crystal & symmetry & experiment & theory & volume [Å3/atom] \\
\hline
Sr$_3$IrGa & No. 59 & - & r²SCAN & 32 \\
CsCaTiF6 & C2/m & - & r2SCAN+U & 18 \\
Y$_2$RhPtIn$_4$ & No. 38 & - & r²SCAN & 22 \\
CdZnTeSe & R3m & - & r2SCAN+rVV10 & 28 \\
BaCaSn$_3$ & No. 63 & BaCaSn3 (Cmce): volume = 32.46 Å³/atom (293 K, diffraction) & r²SCAN & 34 \\
Sr3La3Au4 & Amm2 & - & r²SCAN & 31 \\
ordered Ga$_{0.625}$Al$_{0.375}$ & No. 12 & - & r²SCAN & 17 \\
Fr2NaScI6 & Fm-3m & - & r2SCAN+rVV10 & 42 \\
ZrAu9 & C2/m & - & r²SCAN & 18 \\
K$_2$TaF$_6$ & No. 136 & - & r²SCAN & 19 \\
BaHgSiSe$_4$ & No. 40 & - & r2SCAN+rVV10 & 29 \\
BaNi$_2$In$_2$ & No. 129 & - & r²SCAN & 22 \\
LaMgGe & P4/nmm & - & r²SCAN & 25 \\
La$_2$Pt$_3$InGa$_4$ & No. 115 & - & r²SCAN & 20 \\
Ca$_2$NiAl$_4$Sn$_2$ & No. 139 & - & r²SCAN & 21 \\
HfTiV$_2$Ge$_2$ & No. 107 & - & r²SCAN & 16 \\
Ti$_6$MoAl$_3$ & No. 11 & - & r²SCAN & 16 \\
inverse Heusler Mn2NiGa & F-43m & - & r²SCAN & 13 \\
MnRuIr2 & P4/mmm & - & r²SCAN & 14 \\
Sc$_2$Hf$_2$Al & No. 63 & - & r²SCAN & 21 \\
Rb$_3$ThU$_2$O$_9$ & No. 156 & - & r2SCAN+U & 17 \\
C$_{12}$H$_{12}$O$_6$P$_2$ & No. 14 & - & r2SCAN+rVV10 & 9 \\
Ag3Bi7S12 & C2/m & - & r²SCAN & 25 \\
Ca$_2$NiPtO$_6$ & No. 12 & - & r2SCAN+U & 11 \\